Q: What does DFT (PBEsol) give for NbC (P-6m2, hexagonal)?
A: The bulk modulus is 287 GPa.
As measured, NbC (Fm-3m) has a bulk modulus of 300 GPa (ultrasonic).

Q: What does DFT (PBE) give for PbGeMoO6 (P312, trigonal)?
A: The bulk modulus is 95 GPa.

Task: estimate the r2SCAN meta-GGA result for BaH2 (Pnma, orthorhombic).
Answer: bulk modulus 32 GPa

Q: What does PET-OMat-S (machine-learned potential) give for Hf3Si3N8 (R3, rhombohedral)?
A: The bulk modulus is 160 GPa.

Q: What does DFT (PBEsol) give for Fe4Co3Pd (Im-3m)?
A: The bulk modulus is 212 GPa.

Task: estimate the DFT (PBEsol) result for InHg2AgY4 (R-3m, rhombohedral).
Answer: bulk modulus 72 GPa

Q: What does PET-OMat-S (machine-learned potential) give for Hg4S2SeTe (P3m1, trigonal)?
A: The bulk modulus is 41 GPa.

Task: estimate the DFT-LDA result for Sn2GeSi (Pmm2, orthorhombic).
Answer: bulk modulus 60 GPa

Task: estimate the PET-OMat-S (machine-learned potential) result for CoYS3 (Pm-3m, cubic).
Answer: bulk modulus 90 GPa

Q: What does DFT (PBEsol) give for Al2InN3 (P-3m1)?
A: The bulk modulus is 229 GPa.

Q: What does DFT (PBE) give for Ca3Mg3N4 (P2/m)?
A: The bulk modulus is 76 GPa.

Q: What does DFT (PBE) give for AlLaK2Te4 (C2/m, monoclinic)?
A: The bulk modulus is 26 GPa.

Q: What does r2SCAN meta-GGA give for rock-salt ScN (Fm-3m)?
A: The bulk modulus is 214 GPa.
In experiments on ScN (Fm-3m), the bulk modulus is 221 GPa (powder, synchrotron XRD in a diamond anvil cell to 53.9 GPa).

Q: What does MACE-MPA-0+D3(BJ) (machine-learned potential) give for Zn3CdO4 (P-43m, cubic)?
A: The bulk modulus is 123 GPa.

Task: estimate the MACE-MPA-0 (machine-learned potential) result for CoMnAs (P4/nmm, tetragonal).
Answer: bulk modulus 118 GPa

Q: What does SevenNet-0 (machine-learned potential) give for Mg5CuO6 (Cm)?
A: The bulk modulus is 122 GPa.

Q: What does GFN1-xTB (tight binding) give for NiCo2RuSi8 (C2/m, monoclinic)?
A: The bulk modulus is 136 GPa.

Q: What does MACE-MPA-0 (machine-learned potential) give for Al2InCo6Fe3 (Immm, orthorhombic)?
A: The bulk modulus is 202 GPa.

Q: What does DFT (PBE) give for rocksalt CuO?
A: The bulk modulus is 177 GPa.

Task: estimate the r2SCAN meta-GGA result for AlN (Fm-3m).
Answer: bulk modulus 278 GPa
Experimentally, it has a bulk modulus of 295 GPa (powder, diamond anvil cell equation of state).

Q: What does SevenNet-0 (machine-learned potential) give for CuCo3 (P-6m2, hexagonal)?
A: The bulk modulus is 172 GPa.

Q: What does PET-OMAD-S (machine-learned potential) give for cubic K3Sb?
A: The bulk modulus is 13 GPa.

Task: estimate the PET-OMAD-S (machine-learned potential) result for Sn3GePb3 (Cm, monoclinic).
Answer: bulk modulus 36 GPa

Task: estimate the DFT-LDA result for ScBi (Fm-3m).
Answer: bulk modulus 70 GPa

Q: What does DFT (PBEsol) give for ScInN2 (P3m1, trigonal) (constrained to the InAlN2 lattice)?
A: The bulk modulus is 247 GPa.

Q: What does GFN1-xTB (tight binding) give for AlGaAs2 (Pmc21, orthorhombic)?
A: The bulk modulus is 61 GPa.

Q: What does MACE-MPA-0 (machine-learned potential) give for Tl4GeSnF12 (P-3m1, trigonal)?
A: The bulk modulus is 25 GPa.

Q: What does EAM (force field) give for TaWMo2 (P2/m)?
A: The bulk modulus is 261 GPa.

Task: estimate the rev-vdW-DF2 result for 3R-WS2.
Answer: bulk modulus 59 GPa
In experiments on WS2 (P63/mmc), the bulk modulus is 61 GPa.

Q: What does GFN1-xTB (tight binding) give for hcp Ir (P63/mmc)?
A: The bulk modulus is 208 GPa.
Measurements on Ir (Fm-3m) find a bulk modulus of 355 GPa.

Q: What does PET-OMat-S (machine-learned potential) give for CrNbN2 (P-6m2, hexagonal)?
A: The bulk modulus is 264 GPa.

Q: What does DFT (PBEsol) give for diamond (C)?
A: The bulk modulus is 451 GPa.
As measured, it has a bulk modulus of 442 GPa (diamond, isothermal).